Task: estimate the an independent-particle absorption spectrum (r2SCAN, shifted to HSE06's gap) result for AsCl₂GaGe₂H₂ (space group P3m1, #156).
Answer: calculated height of the onset of absorption above the band gap 0.00 eV, birefringence at 589 nm 0.670 and refractive index at 589 nm 2.59

Task: estimate the r²SCAN result for InNb₂Ti₂Zr (space group P4mm, #99).
Answer: shear modulus 29 GPa and Young's modulus 80 GPa

Q: What does r²SCAN give for FeO₉ReSr₃V (space group P4mm, #99) (wavelength: 555, thickness: 200)?
A: The redness a* is 17, the yellowness b* is -5, the chroma C* is 18, the share of sunlight that a flat surface absorbs is 68 %, the transmittance of daylight through a film 200 nm thick is 8 % and the width of the hyperbolic range of photon energy is 0.28 eV.

Q: What does r²SCAN give for AlB₁₂LiMg₂Y₂ (space group Pnma, #62)?
A: The net magnetic moment is 0.00 μB per atom.

Q: What does r2SCAN+rVV10 give for a (010)-oriented NbSe₃Tl surface (space group P2₁/c, #14)?
A: The surface energy is 0.28 J/m².

Task: estimate the r²SCAN result for Ag₂MoO₆W (space group Fm3̄m, #225).
Answer: calculated band gap 0.00 eV

Q: What does HSE give for LiO₃V (space group C2/c, #15)?
A: The calculated band gap is 4.58 eV.
Experiment gives it a band gap of 3.1 eV (powder, 295 K, diffuse reflectance).

Q: What does r2SCAN+rVV10 give for OsO2Br2 (space group I4/mmm)?
A: The formation energy is -0.67 eV per atom.

Q: What does HSE give for Ba₂O₈Pt₃ (space group R3̄m, #166)?
A: The volume is 15.4 Å³ per atom.

Task: estimate the r²SCAN result for Co3GeSi5 (space group Imm2).
Answer: width of the hyperbolic range of photon energy 0.00 eV, chroma C* 12, lightness L* 60, redness a* 2, yellowness b* -12 and least plasma energy over polarisations 5.86 eV

Q: What does r²SCAN give for diamond cubic Si (space group Fd-3m)?
A: The lattice thermal conductivity along a at 300 K by the Boltzmann equation in r2SCAN is 159.71 W/(m K), the lattice thermal conductivity along b at 300 K by the Boltzmann equation in r2SCAN is 159.71 W/(m K), the lattice thermal conductivity along c at 300 K by the Boltzmann equation in r2SCAN is 159.71 W/(m K), the free path beyond which half of the heat is carried at 300 K by the Boltzmann equation in r2SCAN is 445.9 nm, the mean lattice thermal conductivity with one isotope of each element at 300 K by the Boltzmann equation in r2SCAN is 169.54 W/(m K) and the share of the heat-carrying phonons' scattering that is by four-phonon collisions at 300 K by the Boltzmann equation in r2SCAN is 7.1 %.
When it is measured, the thermal conductivity is 1.5 W/(cm K) (diamond) and the thermal conductivity is 150 W/(m K) (bulk).

Q: What does r²SCAN give for Er₂F₉INaO₃Rb₃ (space group R3m, #160)?
A: The density is 4.75 g/cm³ and the energy above competing phases is 74 meV/atom.

Q: What does r²SCAN give for BiPb (space group P6₃/mmc, #194)?
A: The bulk modulus is 43 GPa.

Q: What does HSE give for Ca3YO4 (space group I4/mmm)?
A: The density is 4.14 g/cm³ and the energy above competing phases is 121 meV/atom.

Task: estimate the HSE result for N₄TiZr₂ (space group Pnma, #62).
Answer: formation energy -1.60 eV per atom

Q: What does r²SCAN give for Hf₇O₁₆Ti (space group P4̄m2, #115)?
A: The formation energy is -3.69 eV per atom.

Q: What does r2SCAN+rVV10 give for In₂RbSe₃TeTl (space group C2, #5)?
A: The net magnetic moment is 0.00 μB per atom.

Q: What does r2SCAN0 give for AsBa₂Cs₂KO₁₂W₂ (space group P1̄, #2) (remark: without LO-TO splitting)?
A: The highest zone-center phonon frequency is 987 cm⁻¹.

Task: estimate the r2SCAN+D4 result for S₂Sb₂Te (space group Pnma, #62).
Answer: formation energy -0.22 eV per atom

Q: What does DD-RSH-CAM with spin-orbit coupling give for rutile HfO2 (space group P42/mnm)?
A: The calculated excess of the least direct gap over the band gap by DD-RSH-CAM is 0.00 eV.

Task: estimate the HSE result for CuPrRaS₃ (space group Cmcm, #63) (remark: 4f levels left out).
Answer: calculated band gap 2.12 eV

Task: estimate the r²SCAN result for YZn2Ga (space group Cmcm).
Answer: volume 18.9 Å³ per atom

Q: What does r2SCAN, from the optical spectrum give for H₄Hg₂Sr₃ (space group I4/mmm, #139)?
A: The plasma energy of the free electrons is 3.22 eV.

Task: estimate the r²SCAN result for a (100)-oriented rock-salt NNd surface (remark: 4f levels left out).
Answer: ionization potential 3.12 eV

Q: What does Eliashberg theory (on r2SCAN's linear response, with PBEsol's spin-orbit correction) give for Cl₂Hf₂N₃Ti₂ (space group P3̄m1, #164) (spin-orbit: if heavy)?
A: The coherence length without defects in r2SCAN, with any correction for spin-orbit coupling is 111 nm, the spread of the superconducting gap over the Fermi surface in r2SCAN, with any correction for spin-orbit coupling is 50 % and the product of λ and the phonons' mean square energy in r2SCAN, with any correction for spin-orbit coupling is 562 meV².

Q: What does r²SCAN give for a (100)-oriented Ir₃Sm₅ surface (space group P4/ncc, #130)?
A: The surface energy is 1.19 J/m².

Q: What does GGA-PBEsol give for ScCoGa2Al11 (space group P4mm)?
A: The net magnetic moment is 0.00 μB per atom.

Q: What does r²SCAN give for a (101̄7)-oriented FNa₄ surface (space group R3̄m, #166)?
A: The surface energy is 0.23 J/m².

Task: estimate the r²SCAN result for a (100)-oriented perovskite KO₃Ta surface (remark: may be polar).
Answer: surface energy 1.56 J/m²

Q: What does r2SCAN+rVV10 give for a (101̄7)-oriented GaInSe₂ surface (space group P6₃mc, #186) (remark: may be polar)?
A: The surface energy is 0.64 J/m².

Q: What does r²SCAN give for a (211)-oriented LaLiMg₂ surface (space group Fm3̄m, #225) (remark: perhaps lowered by a distortion)?
A: The surface energy is 0.75 J/m².

Q: What does r²SCAN give for Ag₂AsS₃ (space group Cm, #8)?
A: The net magnetic moment is 0.00 μB per atom.